Compound  Symmetry  Theory  Volume [Å^3/atom]  lab value
CdSc2O4  Pnma  r²SCAN  11.7  -
Lu7InW8O32  C2  r²SCAN+U  11.8  -
YNi2In  Pmma  r²SCAN  17.6  -
KPd2Hg3  P6/mmm  r²SCAN  23.7  -
Mn5Si3-type Zr5Si3  P63/mcm  r²SCAN+rVV10  19.2  volume = 18.71 Å³/atom (diffraction)
Sc2GeO5  C2/c  r²SCAN  12.7  volume = 12.69 Å³/atom (diffraction)
Hg8Cd7NiO16  C2/m  HSE06  16.1  -
AgAlGeSe4  I-4  r²SCAN+rVV10  24.9  -
alpha-sodium hydroxide  Cmcm  r²SCAN  10.5  NaOH (P21/m): volume = 10.98 Å³/atom (diffraction)
Zr3Cu4Si4  Immm  r²SCAN  14.8  -
Bi4Te3Se3  Cm  r²SCAN+rVV10  32.1  -
PtNb8Se20  C2/m  r²SCAN+rVV10  22.6  -
Cu2GaAlTe4  I-4  r²SCAN  27.3  -
Fe(CH6N4S)2(SCN)2  P-1  r²SCAN+rVV10  10.6  volume = 11.52 Å³/atom (273 K, diffraction)
Na2TiBr6  R-3  HSE06+D3  27.1  -
Pt5HgP  P4/mmm  r²SCAN  15.9  -
ZnHfN2  P3m1  HSE06  12.1  -
LiGaGe-type lithium zinc antimonide  -  r²SCAN  20.2  -
quadruple perovskite LaCu3Cr4O12  -  r²SCAN  9.7  -
Rb2PbO2  P-1  r²SCAN+rVV10  24.5  -
BeGa2O4  P21/m  r²SCAN  11.2  -
LaB2O4F  Pbca  r²SCAN  12.0  -
LuOs3B2  P6/mmm  r²SCAN  13.1  volume = 13.16 Å³/atom (diffraction)
tetragonal zinc orthotitanate  -  HSE06  10.8  volume = 10.81 Å³/atom (diffraction)
In4Sb3P  Pmm2  r²SCAN+rVV10  32.2  -
ErMn2O5  Pbam  r²SCAN+U  10.8  volume = 10.78 Å³/atom (diffraction)
Ti2TaC3  C2/c  r²SCAN  10.5  -
LiSrHf7O16  P1  PBE0  12.5  -
TiIr7N16  P1  r²SCAN  9.2  -
CuUF6  R-3  r²SCAN+rVV10  14.5  -
BiGeTe3  P-31m  r²SCAN+rVV10  34.0  -
Zr2Fe3Ir  R-3m  r²SCAN  15.5  -